At the r²SCAN level, a zinc substitutional on aluminum in P-Ti3AlC (substituted fraction x = 1/8) shows a cell length a of 4.165 Å, a mean dopant–neighbour distance over the 12 closest atoms of 2.939 Å and a relative change in mean atomic volume of -0.169 %.

Experiment gives KH2MnPO5 (Pmn21) a = 5.677, b = 8.336, c = 4.906 Å (diffraction, on the paper's own axes). According to r²SCAN, dittmarite-type KH2MnPO5 (remark: not the ground state) has a cell length a of 5.678 Å, a lattice parameter b of 8.312 Å, a c of 4.841 Å, a mass per unit volume of 3.009 g/cm3, a mean nearest-neighbor separation of 1.539 Å and a min. internuclear distance of 0.980 Å.

At the r²SCAN level, monoclinic NaTlCdTe2 [C2/m] shows a cell length a of 18.20 Å, a lattice parameter b of 4.811 Å and a c of 8.866 Å.

At the r²SCAN level, an arsenic substitutional on selenium in tetragonal Ga2SiSe [I-42d] (substituted fraction x = 1/16) shows a cell length a of 5.668 Å, a c of 11.50 Å, a mean dopant–neighbour distance over the 4 closest atoms of 2.457 Å and a relative change in mean atomic volume of -0.259 %.

According to r²SCAN, Ba2LaRhO6 [Fm-3m] has a cell length a of 8.556 Å, a mass per unit volume of 6.495 g/cm3, a mean nearest-neighbor separation of 2.204 Å and a min. internuclear distance of 1.951 Å.

In experiments on Zr3Co (Cmcm), a = 3.27, b = 10.84, c = 8.95 Å (diffraction, on the paper's own axes) and the density is 7.07 g/cm³ (PuBr3 (BRe3) type). According to r²SCAN, Zr3Co [Cmcm] has a cell length a of 3.245 Å, a lattice parameter b of 10.76 Å, a c of 9.065 Å, a mass per unit volume of 6.978 g/cm3, a mean nearest-neighbor separation of 2.578 Å and an average distance from Zr to its 2 nearest neighbors of 2.582 Å.

At the r²SCAN level, a magnesium substitutional on scandium in tetragonal ScNb2Al [P4/mmm] (substituted fraction x = 1/8) shows a cell length a of 4.010 Å, a c of 4.559 Å, a mean dopant–neighbour distance over the 12 closest atoms of 2.954 Å and a relative change in mean atomic volume of -0.405 %.

At the r²SCAN level, orthorhombic GaAl2B2N5 [Imm2] shows a cell length a of 2.875 Å, a lattice parameter b of 14.27 Å, a c of 4.209 Å, a mass per unit volume of 4.141 g/cm3, a mean nearest-neighbor separation of 1.693 Å and a ⟨dNN⟩ for N of 1.628 Å.

According to r²SCAN, a bismuth substitutional on lead (site 1 of 2) in rhombohedral NaScPb2O6 [R3] (substituted fraction x = 1/6) has a cell length a of 5.598 Å, a c of 14.86 Å, a mean dopant–neighbour distance over the 6 closest atoms of 2.192 Å and a relative change in mean atomic volume of 1.171 %.

According to PBEsol, a manganese substitutional on ruthenium in cubic RuFeRhGa [F-43m] (substituted fraction x = 1/8) has a cell length a of 5.932 Å, a mean dopant–neighbour distance over the 8 closest atoms of 2.565 Å and a relative change in mean atomic volume of -0.295 %.

According to r²SCAN, a manganese substitutional on vanadium in orthorhombic ZnVAlO4 [Imma] (substituted fraction x = 1/4) has a cell length a of 5.739 Å, a lattice parameter b of 5.797 Å, a c of 8.428 Å, a mean dopant–neighbour distance over the 6 closest atoms of 2.010 Å and a relative change in mean atomic volume of -0.201 %.

According to r²SCAN, a gallium substitutional on germanium (site 2 of 2) in orthorhombic Sr2AuGe3 [Fmmm] (substituted fraction x = 1/12) has a cell length a of 8.666 Å, a lattice parameter b of 9.254 Å, a c of 15.00 Å, a mean dopant–neighbour distance over the 3 closest atoms of 2.461 Å and a relative change in mean atomic volume of 0.089 %.

According to PBEsol, Au2Ag2Ga [C2/c] (remark: doubtful: the k-mesh, or the interpolation on it, may be too coarse) has a cell length a of 9.768 Å, a c of 7.233 Å and an angle β between the conventional lattice vectors a and c of 113.1 degrees.

According to r²SCAN, a rhodium substitutional on iridium in tetragonal Ca2IrInN [P4/mmm] (substituted fraction x = 1/6) has a cell length a of 5.111 Å, a c of 3.807 Å, a mean dopant–neighbour distance over the 2 closest atoms of 1.928 Å and a relative change in mean atomic volume of -0.095 %.

According to HSE06, a lanthanum substitutional on yttrium in orthorhombic perovskite YScO3 (substituted fraction x = 1/8) has a cell length a of 5.709 Å, a lattice parameter b of 7.939 Å, a c of 5.445 Å, a mean dopant–neighbour distance over the 6 closest atoms of 2.471 Å and a relative change in mean atomic volume of 1.183 %.

According to r²SCAN, a zirconium substitutional on tantalum in tetragonal TaMn4Al3 [P4/mmm] (substituted fraction x = 1/4) has a cell length a of 3.080 Å, a c of 11.55 Å, a mean dopant–neighbour distance over the 14 closest atoms of 2.814 Å and a relative change in mean atomic volume of 1.500 %.